Simulation summary

MACE-MPA-0 (machine-learned potential) gives WVN2 (P-6m2) a V/N of 9.3 Å^3/atom.
Measurements on unstrained Re (hcp, P63/mmc) find a resistivity of 19.14 μΩ cm (273 K). DFT-r2SCAN predicts that hexagonal close-packed rhenium (+2.4% biaxial strain in the (0001) plane) has a resistivity ρ at 300 K of 26.8 uOhm cm.
DFT (LDA) gives Sr3SnTe4 (Pm-3m) (remark: doubtful: the cell and its end members may not have kept one structure) an excess enthalpy over a mechanical mixture of Fm3̄m SnTe and Fm3̄m SrTe of 32.91 meV atom⁻¹.
DFT-PBEsol predicts that O3 Si1 Sn1 (R3̄) has a V/N of 13.5 Å^3/atom.
DFT-PBEsol gives Cd1 Hg1 Se2 (P3m1) a calculated band gap E_g of 0.00 eV.
DFT-r2SCAN predicts that Pt1 Ru3 (Pmmm) has a V/N of 13.9 Å^3/atom.
MACE-MPA-0 (machine-learned potential) predicts that C1 Nb1 Ta1 (P3m1) has a bulk modulus K of 259 GPa.
As measured, LaNbO4 (C2/c) has a highest zone-centre phonon of 803 cm⁻¹ (at room temperature, by Raman spectroscopy, on a polycrystal). DFT-PBEsol gives monoclinic lanthanum orthoniobate (at 8 GPa) (remark: without LO-TO splitting) a highest phonon wavenumber at q = 0 (without LO–TO splitting) of 802 cm⁻¹.
DFT-PBEsol gives As2 B1 Ga1 (P4̄m2) (+2.4% biaxial strain in the (001) plane) a V/N of 18.4 Å^3/atom.
DFT-PBEsol gives NbRuRhGa (P4mm) a bulk modulus K of 232 GPa.
WC gives RbYS2 (R-3m) a calculated lowest direct bandgap of 2.808 eV.
DFT-PBEsol predicts that Ag1 Mo1 (P4/nmm) has a formation energy of 0.41 eV/atom.